formula & symmetry & theory & B0 [GPa] & experiment \\
\hline
PdSr2Se3 & Immm & DFT-PBEsol & 50 & - \\
NbHfCN & I41md & PET-OMat-S (machine-learned potential) & 257 & - \\
CaWO4 & I41/a & PET-OMAD-S (machine-learned potential) & 82 & bulk modulus 74 GPa (scheelite, powder, ADXRD in diamond-anvil cell) \\
B2 MgAg & Pm-3m & DFT-PBEsol & 74 & bulk modulus 65.5 GPa (beta', single crystal, 300 K, from single-crystal elastic constants) \\
MgZnTe2 & R3m & PET-OMAD-S (machine-learned potential) & 41 & - \\
Sc2Ge & P63/mmc & PET-OMAD-S (machine-learned potential) & 80 & - \\
PdRu3 & Pm-3m & DFT-PBE & 272 & - \\
Ga3Sb2As & I-4m2 & PET-OMAD-S (machine-learned potential) & 53 & - \\
AlB2-type ScB2 & P6/mmm & DFT-PBEsol & 201 & bulk modulus 196 GPa (powder, high-pressure X-ray diffraction) \\
InScAl2N4 & P4mm & PET-OMAD-S (machine-learned potential) & 205 & - \\
B11 AuTi & P4/nmm & DFT-PBEsol & 162 & - \\
AlMo3 & Pm-3m & PET-OMat-S (machine-learned potential) & 204 & - \\